The point defect Sc_{Hf} in ordered Zr0.5Hf0.5O2 (space group P-4m2) (1 in 4) was studied in GGA-PBE, where its calculated largest spacing between adjacent energy levels near the Fermi level equals 4.148 eV and its calculated HOMO-LUMO gap equals 0.000 eV.

BiSb3SSe5 (space group Cm) was studied in DFT-LDA (remark: doubtful: the gap is so narrow that the bands may be inverted), where its orientationally averaged effective hole mass (harmonic average) equals 0.316 m_0.

A (010)-oriented surface of ordered Ta0.5Nb0.5 (space group Cmmm) (9.3 Å film) was studied in GGA-PBEsol, where its γ_surf equals 2.44 J/m².

Within GGA-PBE, a thin film exposing the (010) face of FeNiB2 (about 7 Å thick (on the ordered crystal's own axes), with Co for the outermost Fe) is found to have a work function φ of 4.68 eV.

The (100) surface of In4GaSb5 (space group Imm2) (6.8 Å film) was studied in GGA-PBEsol, where its ionization potential equals 4.62 eV.

A freestanding sheet of ordered GeSb2Se0.5S0.5Te3 was studied in GGA-PBEsol, where its mixing enthalpy ΔH_mix with respect to GeSb2SeTe3 and GeSb2STe3 in the same 2D structure equals 1.054 meV/atom.

Within DFT-LDA, a (001)-oriented surface of rock-salt titanium nitride (space group Fm-3m) (6.4 Å film) is found to have a DOS within ~0.2 eV of EF of 0.379 states/eV per atom.

Within r2SCAN+rVV10, TaNb2Co3 (space group P4/mmm) is found to have a DOS within ~0.4 eV of EF of 0.466 states/eV per atom, a spin polarisation of the electronic states near the Fermi level of 39.93 % and a highest spin magnetic moment among all atomic sites of 1.713 μB.

Within PBE+D3(BJ), V substituting for Hf in HfZrS3Te (space group P3m1) (1 in 4) (remark: doubtful) is found to have a DOS within ~0.4 eV of EF of 0.402 states/eV per atom.

A freestanding sheet of Sn3S2Se4 was studied in PBE0@PBE, where its ionization potential equals 7.02 eV.

A (110)-oriented surface of HP3-silicon disulfide (7.6 Å film) was studied in MS2, where its electron affinity (EA) equals 4.26 eV.

Within WC, Sc2InN3 (space group Immm) is found to have a calculated Eg of 1.06 eV.

Within GGA-PBEsol, the (110) surface of zinc-blende GaSb (space group F-43m) (17.3 Å film) is found to have a calculated Eg of 0.37 eV. When bulk GaSb (zinc blende, F-43m) is measured, the band gap is 0.72 eV (300 K, optical absorption).

Within HSE06@PBE, a freestanding sheet of 3R-indium monoselenide (2 layers) is found to have a calculated Eg of 1.62 eV. Measurements on InSe (rhombohedral gamma, R3m) find a band gap of 1.34 eV (few layers, 12 nm, photoluminescence).

Within GGA-PBEsol, the point defect O_{i} (q = 0) in NbV3O8 (space group Cmmm) (24-atom cell, from the pure elements) is found to have an E_f of 0.67 eV.

A freestanding sheet of ordered GaTe0.5Se0.5 (space group R3m) (1 layer) was studied in PBEsol+D3(BJ) (remark: doubtful: it includes the strain energy of another functional's geometry), where its ΔEf equals -0.25 eV per atom.

Within GGA-PBEsol, a neutral In-on-As antisite (site 1 of 3) in In2Al3P2As3 (space group R3m) (30-atom cell, from the pure elements) is found to have an E_f of 2.40 eV.

Within GGA-PBE, a (0001)-oriented surface of 4H-silver (11.9 Å film) is found to have a γ_surf of 0.71 J/m². Experiment gives Ag (Fm-3m) a mean surface energy of 1.1 J/m² (solid-vapour, at the melting point).

Within GGA-PBEsol, Hf2NbCN2 (space group Pmm2) is found to have a DOS within ~0.4 eV of EF of 0.295 states/eV per atom.

Within MS2, Rb2CdI4 (space group I4/mmm) is found to have a conduction-band effective mass of 0.51 m_0.

The point defect Be_{Ni} (q = 0) in BeTiNi2 (space group P4/mmm) (32-atom cell) was studied in GGA-PBEsol, where its DOS within ~0.4 eV of EF equals 0.686 states/eV per atom.

Within r²SCAN, a (010)-oriented surface of ordered PdSi0.5Ge0.5 (space group Pmc2_1) (18.5 Å film) is found to have a γ_surf of 1.63 J/m².

A neutral B vacancy (next to 1 N) in B2NP (space group R3m) (28-atom cell, from the pure elements) was studied in AM05 (remark: doubtful: it includes the strain energy of another functional's geometry), where its E_f equals 1.13 eV.

ordered ZnSe0.5Te0.25S0.25 (space group I-42m) was studied in GGA-PBEsol, where its orientationally averaged effective hole mass (harmonic average) equals 0.257 m_0, its Hill shear modulus equals 28.57 GPa, its Young's modulus E in the Hill approximation equals 74.56 GPa, its highest zone-center phonon frequency of the computed cell equals 295.8 cm⁻¹, its mixing enthalpy with respect to P-4m2 Zn2SeTe and P-4m2 Zn2SeS equals 2.230 meV/atom and its Voigt-Reuss-Hill Poisson ratio ν_VRH equals 0.305.